{"compound": "SiGeN2O", "space_group": "P21", "method": "PBEsol", "remark": "doubtful", "reciprocal of the direction-averaged inverse hole effective mass [m0]": 1.975}
{"compound": "ordered W0.25Mo0.75", "space_group": "C2/m", "system": "-0.5% isotropic strain within the (010) plane", "method": "r²SCAN", "a-axis lattice constant [Å]": 9.440, "cell length b [Å]": 4.482, "c-axis length [Å]": 6.289, "calculated density [g/cm3]": 12.49, "average distance from each atom to its closest neighbor [Å]": 2.722, "minimum first-shell distance around Mo [Å]": 2.722}
{"compound": "W6Cr7", "space_group": "R-3m", "method": "PBEsol", "N(E) within ~0.4 eV of E_F [states/eV per atom]": 1.073}
{"compound": "NbGa3", "space_group": "I4/mmm", "method": "MACE-MPA-0 (machine-learned potential)", "lowest zone-center optical phonon frequency (negative if imaginary) [cm^-1]": 85.76}
{"compound": "CdMgZn2Te4", "space_group": "Pmm2", "system": "+1.5% uniaxial strain along [010]", "method": "PBE+D3(BJ)", "average volume per atom [Å^3/atom]": 31.7}
{"compound": "W2MoO9", "space_group": "Cmmm", "method": "revTPSS", "remark": "doubtful: the gap is so narrow that the bands may be inverted", "conduction-band effective mass [m0]": 0.21}
{"compound": "CaSnO3", "space_group": "R3m", "system": "8 GPa", "method": "LDA", "average volume per atom [Å^3/atom]": 12.3, "experimental value": "CaSnO3 (Pm-3m) at ambient pressure: volume = 10.97 Å³/atom (diffraction)"}
{"compound": "ordered Ge0.125Si0.875", "space_group": "P3m1", "method": "HSE06", "calculated electronic band gap [eV]": 1.04}
{"compound": "HfTiSi2N4O2", "space_group": "P1", "method": "SevenNet-l3i5+D3(BJ) (machine-learned potential)", "average volume per atom [Å^3/atom]": 13.4}
{"compound": "CdMn2ZnSe4", "space_group": "Pm", "system": "+3% isotropic strain within the (100) plane", "method": "PBE", "net magnetic moment μ [Bohr magnetons per atom]": 0.00}
{"compound": "MoSeTe", "system": "sheet, +1.5% uniaxial strain in its plane, at right angles to a shortest lattice vector, other dimensions held", "method": "PET-OMat-S (machine-learned potential)", "lowest zone-center optical phonon frequency (negative if imaginary) [cm^-1]": 132.0}
{"compound": "Hf2Ti2VN5", "space_group": "I4/mmm", "method": "PBEsol", "N(E) within ~0.2 eV of E_F [states/eV per atom]": 0.481}
{"compound": "ordered GeS1.5Se0.5", "space_group": "P3m1", "method": "LDA", "average volume per atom [Å^3/atom]": 19.3}
{"compound": "Ga8Te3Se3S2", "space_group": "P3m1", "method": "HSE06@PBE", "calculated lowest direct band-gap energy E_dir [eV]": 0.823}
{"compound": "ordered Ga0.5Al0.5Sb", "space_group": "Cm", "system": "uniaxially strained by +1.6% along [001]", "method": "LDA", "remark": "doubtful: the gap is so narrow that the bands may be inverted", "conduction-band effective mass [m0]": 0.07}
{"compound": "γ-In2Se3", "method": "PET-OMAD-S (machine-learned potential)", "average volume per atom [Å^3/atom]": 28.6, "experimental value": "volume = 28.22 Å³/atom (diffraction)"}
{"compound": "LaCu2", "space_group": "P6/mmm", "method": "r²SCAN", "remark": "without LO-TO splitting", "highest phonon wavenumber at q = 0 (without LO–TO splitting) [cm^-1]": 183}
{"compound": "ordered Ge0.5Si2.5N4", "space_group": "R-3m", "system": "ε_biax = +1.5% in the (0001) plane, all other strains zero", "method": "PET-OMat-S+D3(BJ) (machine-learned potential)", "E_strained − E_unstrained [meV atom⁻¹]": 8.972, "avg. in-plane stress (+ = tension) [GPa]": 10.81}
{"compound": "SnGe3", "space_group": "P-4m2", "system": "-1% biaxial strain in the (100) plane", "method": "GFN1-xTB (tight binding)", "E_strained − E_unstrained [meV atom⁻¹]": 1.784, "avg. in-plane stress (+ = tension) [GPa]": -1.008}
{"compound": "beta-RuTa", "method": "optB88-vdW", "remark": "doubtful: the cell is unstable against strain in DFT", "c11 [GPa]": 155.4, "c12 [GPa]": 299.4, "c44 [GPa]": 76.72}
{"compound": "ordered Mo0.5W0.5Se3", "space_group": "P4mm", "method": "PET-MAD-S 1.6 (machine-learned potential)", "lowest zone-center optical phonon frequency (negative if imaginary) [cm^-1]": -35.57}
{"compound": "TaMo2CN2", "space_group": "P-6m2", "method": "PBEsol", "bulk modulus B_0 [GPa]": 372}
{"compound": "ordered Zn0.25Cd0.75S", "space_group": "Cm", "method": "PBEsol", "calculated electronic band gap [eV]": 1.19}
{"compound": "LiAgP2S6", "space_group": "C2", "system": "-1.5% isotropic strain within the (010) plane", "method": "PBEsol", "E_strained − E_unstrained [meV atom⁻¹]": 1.482, "avg. in-plane stress (+ = tension) [GPa]": -0.692}
{"compound": "HfSi3O8", "space_group": "Immm", "method": "r²SCAN", "average volume per atom [Å^3/atom]": 9.0}
{"compound": "K2TlScBr6", "space_group": "Fm-3m", "system": "8 GPa", "method": "WC", "calculated electronic band gap [eV]": 1.68}
{"compound": "PbCl2", "system": "ultrathin sheet", "method": "LDA+U", "calculated lowest direct band-gap energy E_dir [eV]": 3.461}
{"compound": "HfTiSi2", "space_group": "Cmmm", "method": "PBE", "N(E) within ~0.2 eV of E_F [states/eV per atom]": 0.524}
{"compound": "NiAu", "space_group": "R-3m", "method": "PBE", "average volume per atom [Å^3/atom]": 14.7}
{"compound": "Heusler MnRu2Si", "method": "PBE", "remark": "not the ground state", "net magnetic moment μ [Bohr magnetons per atom]": 0.75}
{"compound": "ErYInCd", "space_group": "F-43m", "method": "r²SCAN", "net magnetic moment μ [Bohr magnetons per atom]": 0.76}
{"compound": "GeBi2Te4", "system": "sheet, +3% biaxial strain in its plane", "method": "HSE06@PBE", "calculated electronic band gap [eV]": 1.12}